DFT results

MoNa₂F₆ (P3̄1m), biaxial ε∥ = +0.75%, (101̄0) plane by r2SCAN → volume per atom 13.3 Å³/atom
C₇H₃F₂As (P2₁/m) by rVV10 → volume per atom 13.1 Å³/atom
Cr5Se4 (I4/m) by r2SCAN → volume per atom 16.1 Å³/atom
Ca2IrNi3P4 (P-4m2) by HSE06 → volume per atom 14.6 Å³/atom
Cd3Mg5Te8 (R3m) by PBEsol → volume per atom 33.7 Å³/atom
Ir7Co (Fm-3m) by HSE06 → volume per atom 13.9 Å³/atom
FeAsO₄ (I4₁/a), at 6 GPa by PBEsol → volume per atom 9.5 Å³/atom; vs experiment: FeAsO4 (P21/c) at ambient pressure: volume 12.36 Å³/atom (diffraction)
CuLi₂Cl₃ (I4/mmm) by PBEsol → volume per atom 16.0 Å³/atom
CuRuW (I4mm), biaxial ε∥ = +2%, (110) plane by PBEsol → volume per atom 13.9 Å³/atom
C₈H₁₀N₂O₆ (P1), at 4.5 GPa by rVV10 → volume per atom 7.6 Å³/atom; vs experiment: C8H10N2O6 (P1) at ambient pressure: volume 9.63 Å³/atom (293 K, diffraction)
GaIn₂PSb₂ (I4̄m2) by r2SCAN → volume per atom 29.8 Å³/atom
Co₂PbF₆ (P3̄1m) by PBEsol → volume per atom 14.3 Å³/atom
RuBaO₃ (P2₁/m) by HSEsol → volume per atom 13.4 Å³/atom; vs experiment: RuBaO3 (R-3m): volume 13.78 Å³/atom (diffraction)
tetragonal ZrSrO₃, at 12 GPa by HSE06 → volume per atom 13.0 Å³/atom; vs experiment: ZrSrO3 (Pnma) at ambient pressure: volume 13.79 Å³/atom (diffraction)
GaFeV (I4mm) by HSEsol → volume per atom 11.8 Å³/atom
C₁₈H₁₈Cl₂N₂O₂ (P1̄), biaxial ε∥ = -3%, (010) plane by r2SCAN+rVV10 → volume per atom 9.3 Å³/atom; vs experiment: unstrained C18H18Cl2N2O2 (P-1): volume 10.47 Å³/atom (295 K, diffraction)
Ru5Cu2Ni (R-3m) by MACE-MPA-0 (machine-learned potential) → volume per atom 13.1 Å³/atom
Sc₄N₂Se₃ (C2/m) by BEEF-vdW → volume per atom 19.6 Å³/atom
ZnNi₃Sr₂Ge₄ (P4̄m2) by PBEsol → volume per atom 17.3 Å³/atom
WNbTa₂Se₈ (Pmm2) by rev-vdW-DF2 → volume per atom 21.8 Å³/atom
AgYSe₂ (R3̄m) by LAK → volume per atom 25.7 Å³/atom
NbO (Pm3̄m), -1.5% axial strain in the [111] direction by r2SCAN → volume per atom 12.4 Å³/atom; vs experiment: unstrained NbO (Pm-3m): volume 12.44 Å³/atom (diffraction)
ZrPb₂O₂Se₂ (I4/mmm) by SevenNet-0 (machine-learned potential) → volume per atom 21.2 Å³/atom
NiCo₂Ir₁₂ (I4/m) by PBEsol → volume per atom 13.4 Å³/atom
W₂Ba₃O₉ (R3̄m), at 6 GPa by MACE-MPA-0+D3(BJ) (machine-learned potential) → volume per atom 13.8 Å³/atom; vs experiment: W2Ba3O9 (R-3c) at ambient pressure: volume 14.80 Å³/atom (diffraction)
Cd2SnSSe2 (P-3m1) by PBEsol → volume per atom 22.7 Å³/atom
MoTiZr₄N₆ (Amm2) by r2SCAN → volume per atom 11.3 Å³/atom
Ru₅Co₄Nb (P4/mmm) by PET-OMat-S (machine-learned potential) → volume per atom 13.0 Å³/atom
K₃TeO₃F₃ (R3), biaxial ε∥ = +3%, (0001) plane by HSE06 → volume per atom 18.0 Å³/atom
C15 Ni₂Np by HSE06 → volume per atom 15.1 Å³/atom; vs experiment: volume 14.90 Å³/atom (diffraction)
ilmenite-type MgGeO₃ (R3̄), -1% axial strain in the [0001] direction by PET-OMAD-S (machine-learned potential) → volume per atom 9.7 Å³/atom; vs experiment: unstrained MgGeO3 (R-3): volume 9.67 Å³/atom (diffraction)
CrS (P6₃/mmc) by r2SCAN → volume per atom 15.3 Å³/atom; vs experiment: volume 14.81 Å³/atom (diffraction)